Computed values

orthorhombic NbCo2B4 (Immm); PBEsol; N(E) within ~0.2 eV of E_F 0.285 states/eV per atom; G_VRH 205.6 GPa; VRH Young's modulus 504.9 GPa; Voigt-Reuss-Hill Poisson ratio ν_VRH 0.228; aggregate compressional wave velocity V_P 8.962 km s⁻¹; shear sound speed (polycrystalline) 5.319 km s⁻¹
NbRu2Ge (Fm-3m), on the lattice of HfRu2Ge; LDA; N(E) within ~0.2 eV of E_F 1.506 states/eV per atom; mean Fermi speed 1.838 10⁵ m/s
Au3CuAg2 (C2/m), +1.5% uniaxial strain along [010]; r2SCAN+SOC; N(E) within ~0.2 eV of E_F 0.264 states/eV per atom
triclinic K3ZnF6 (P-1), +3% biaxial strain in the (001) plane; HSE03 (remark: doubtful: a missing or small moment may come from starting with too little spin, or none); N(E) within ~0.2 eV of E_F 0.647 states/eV per atom
Mg6ZrSn (Amm2); optB88-vdW (remark: doubtful); N(E) within ~0.2 eV of E_F 0.598 states/eV per atom
Ca2MnO3 (Immm); PBEsol+SOC; N(E) within ~0.2 eV of E_F 0.173 states/eV per atom; largest on-site spin moment 2.990 Bohr magnetons; magnitude of the largest atomic orbital magnetic moment 0.026 Bohr magnetons
cubic MnCo2In (Fm-3m); PBEsol; N(E) within ~0.2 eV of E_F 0.813 states/eV per atom; mean Fermi speed 1.954 10⁵ m/s; electron spin polarization in an energy window around E_F 34.68 %; G_VRH 70.86 GPa; VRH Young's modulus 188.1 GPa; C11 228.9 GPa
TiIr5P (P4/mmm); r2SCAN; N(E) within ~0.2 eV of E_F 0.453 states/eV per atom
NiPt (P4/mmm), on the lattice of RuPt; HSEsol; N(E) within ~0.2 eV of E_F 0.400 states/eV per atom; electron spin polarization in an energy window around E_F -40.89 %; largest on-site spin moment 1.284 Bohr magnetons [experimental value: unstrained Ni0.5Pt0.5 (alloy, Fm-3m): ordered moment 0.28 μB (for Ni, magnetic diffuse neutron scattering)]
tetragonal Y3ScCu4 (P4/mmm); r2SCAN+SOC; N(E) within ~0.2 eV of E_F 0.579 states/eV per atom
orthorhombic Y2NiAg (Amm2), +4.5% shear strain between [001] and [100]; r2SCAN; N(E) within ~0.2 eV of E_F 0.637 states/eV per atom; mean Fermi speed 4.116 10⁵ m/s; strain energy per atom 3.633 meV atom⁻¹; shear stress σ_s 1.161 GPa
VGaRu2 (P4/mmm); r2SCAN; N(E) within ~0.2 eV of E_F 0.369 states/eV per atom; mean Fermi speed 3.642 10⁵ m/s
cubic Co2ZnSn (Fm-3m), +2.4% biaxial strain in the (110) plane, other dimensions held; PBEsol; N(E) within ~0.2 eV of E_F 0.674 states/eV per atom; mean Fermi speed 3.123 10⁵ m/s; electron spin polarization in an energy window around E_F 36.06 %; largest on-site spin moment 0.278 Bohr magnetons; strain energy per atom 17.15 meV atom⁻¹; average in-plane stress (σ_xx + σ_yy)/2 (tensile > 0) 8.330 GPa
GeSi5C2 (Amm2); LDA; N(E) within ~0.2 eV of E_F 0.101 states/eV per atom
orthorhombic TiTaP (Pmmn); HSE06; N(E) within ~0.2 eV of E_F 0.372 states/eV per atom
tetragonal Co2HfSi2 (I4/mmm); PBEsol; N(E) within ~0.2 eV of E_F 0.503 states/eV per atom; directionally averaged bare plasma frequency 4.497 eV; basal-plane Drude plasma energy ħω_p 3.745 eV; intraband plasma frequency ω_p (E ∥ c) 5.711 eV; ρ_0λ averaged over transport directions 12.12 10⁻¹⁶ Ω m²; ρλ figure of merit for basal-plane transport 16.14 10⁻¹⁶ Ω m²
orthorhombic W3Ag (Cmmm); LDA; N(E) within ~0.2 eV of E_F 0.588 states/eV per atom; mean Fermi speed 5.721 10⁵ m/s
monoclinic CrCuTe4 (P2/m), +1.5% biaxial strain in the (100) plane; r2SCAN+rVV10; N(E) within ~0.2 eV of E_F 0.296 states/eV per atom; electron spin polarization in an energy window around E_F -13.93 %; largest on-site spin moment 3.181 Bohr magnetons; strain energy per atom 3.195 meV atom⁻¹; average in-plane stress (σ_xx + σ_yy)/2 (tensile > 0) 1.322 GPa
tetragonal Co2NiMgN (P4/mmm); r2SCAN+SOC; N(E) within ~0.2 eV of E_F 0.374 states/eV per atom; largest on-site spin moment 1.487 Bohr magnetons; magnitude of the largest atomic orbital magnetic moment 0.022 Bohr magnetons
hexagonal ScV2B6 (P6/mmm); HSE06; N(E) within ~0.2 eV of E_F 0.250 states/eV per atom
tetragonal BaCo2Si2 (I4/mmm); LDA; N(E) within ~0.2 eV of E_F 0.367 states/eV per atom
orthorhombic Ca2RuIrGaSi (Pmm2); r2SCAN; N(E) within ~0.2 eV of E_F 0.269 states/eV per atom
cubic V2MoRe (F-43m); r2SCAN; N(E) within ~0.2 eV of E_F 0.460 states/eV per atom; mean Fermi speed 5.870 10⁵ m/s
Mg6Al2N (Fm-3m); HSEsol+SOC; N(E) within ~0.2 eV of E_F 0.381 states/eV per atom